First-principles data

CoSi2 (cobalt disilicide) (I4/mcm) was studied in DFT (LDA), where its average DOS within approximately ±0.4 eV of the Fermi level equals 0.349 states/eV per atom.

Cr10MnCu (C2/m) was studied in DFT-PBEsol, where its bulk modulus K equals 219 GPa.

Within PBEsol+U, CdO8Sn3Zn (Cm) (under uniaxial strain of +1.5% in the [010] direction) is found to have a calculated minimum direct energy gap of 1.369 eV.

Within DFT-PBEsol, Cd2MgTe3 (Cmc2_1) (under uniaxial strain of -0.75% in the [001] direction) (remark: without LO-TO splitting) is found to have an ω_max(Γ) of 247 1/cm.

AgAsMg (P4/nmm) was studied in PET-MAD-S 1.6 (machine-learned potential), where its E_form equals -0.36 eV/atom.

LiO (lithium peroxide) (Pnma) was studied in DFT-PBEsol, where its calculated minimum direct energy gap equals 2.928 eV. In the lab, LiO (P63/mmc) shows an optical gap of 3.0 eV (powder, 295 K, UV/Vis diffuse reflectance).

Within optPBE-vdW, SiTeS (Ima2) is found to have a volume of 32.0 A^3/atom.

Within PET-OMAD-S (machine-learned potential), Al4Au4LaSc2Y (C2/m) is found to have a VRH shear modulus G of 42.60 GPa, an aggregate Young's modulus Y (VRH) of 110.6 GPa, a Voigt-Reuss-Hill Poisson ratio ν_VRH of 0.299, an isotropic aggregate V_P of 4.211 km/s, a transverse elastic wave velocity in the polycrystal of 2.256 km/s and a Debye characteristic temperature from elastic data of 276.1 K.